r2SCAN meta-GGA predicts that the (116) surface of chalcopyrite ZnSnP2 (I-42d) has a surface energy of 0.91 J/m².

r2SCAN+rVV10 gives Cs2LiSb (Cmcm) an energy of formation of -0.63 eV per atom.

r2SCAN meta-GGA predicts that MnFeGa(0 0 1) (Pnma) has a surface energy of 1.67 J/m².

G0W0 with the Wannier-Mott model (from r2SCAN) predicts that wurtz-stannite Li2CdGeS4 (remark: with the binding by the Wannier-Mott model) has a calculated optical gap by G0W0 and the Bethe-Salpeter equation of 3.97 eV and an energy of the lowest direct exciton by G0W0 and the Bethe-Salpeter equation of 3.97 eV. In experiments on it, the band gap is 3.15 eV.

r2SCAN meta-GGA gives Ca2Au4Ga3 (Cmce) a density of 10.07 g/cm³, an energy above competing phases of 30 meV/atom, a cohesive energy of 3.53 eV/atom and a states at Fermi level of 0.37 per eV per atom.

r2SCAN meta-GGA predicts that the (310) surface of Cu2InSe2S (Cmc21) has a surface energy of 0.46 J/m².

r2SCAN+U gives K2VO3 (Cmcm) a bulk modulus of 62 GPa.

HSE06 hybrid DFT predicts that Cu7S4 (Pnma) has a calculated band gap of 0.00 eV. As measured, Cu1.75S (alloy, orthorhombic anilite, Pnma) has an optical gap of 2.02 eV (direct-gap extrapolation, thermally evaporated film, Tauc plot).

r2SCAN meta-GGA gives Nb4GaC2 (P63/mmc) a density of 7.68 g/cm³, an energy above competing phases of 73 meV/atom, a cohesive energy of 6.80 eV/atom and a states at Fermi level of 0.56 per eV per atom.

r2SCAN meta-GGA predicts that HfCoSi3 (Cmmm) has a bulk modulus of 168 GPa.

r2SCAN meta-GGA predicts that LiNb2O5 (P1) has a density of 4.89 g/cm³, an energy above competing phases of 59 meV/atom and a cohesive energy of 6.32 eV/atom.

r2SCAN meta-GGA predicts that cubic pyrochlore Ca2Ta2O7 has a density of 6.48 g/cm³, an energy above competing phases of 15 meV/atom and a cohesive energy of 6.95 eV/atom.

r2SCANh predicts that Ca2FeIrO6 double perovskite has a volume of 11.3 Å³ per atom.

r2SCAN meta-GGA gives BaMg2RhH8 (P42/mmc) a net moment of 0.00 μB per atom.

r2SCAN+rVV10 predicts that TlSe-type InTe has an energy of formation of -0.37 eV per atom. Experiment gives it a formation enthalpy of -71.2 kJ/mol (298.15 K, direct synthesis in a calorimetric bomb).

HSE06 hybrid DFT predicts that SrMg2N2 (P-3m1) has a calculated band gap of 2.96 eV.

HSE06 hybrid DFT gives ordered Hg0.5Zn0.5S (R3m) a calculated band gap of 1.39 eV.

r2SCAN+rVV10 predicts that ordered AlAs0.75P0.25 (P-43m) has an energy of formation of -0.63 eV per atom.

r2SCAN meta-GGA predicts that V2SnC MAX phase has a shear modulus of 82 GPa and a Young's modulus of 204 GPa.

r2SCAN+rVV10 gives GdCrB4(0 4 1) (Pbam) a surface energy of 2.83 J/m².

r2SCAN+rVV10 predicts that LiSnS2 (R-3m) has a shear modulus of 34 GPa and a Young's modulus of 84 GPa.

r2SCAN+rVV10 gives PdAuO2 (C2/m) an energy of formation of -0.36 eV per atom.

r2SCAN meta-GGA gives Nd3Pt8Ga3 (C2/m) (remark: 4f levels left out) a calculated band gap of 0.00 eV.

derived from ABINIT (r2SCAN) and from the RPA on formation and cohesion (on r2SCAN's orbitals) gives LiAlGe (F-43m) an excess of the RPA's formation energy over the functional's of -0.033 eV per atom.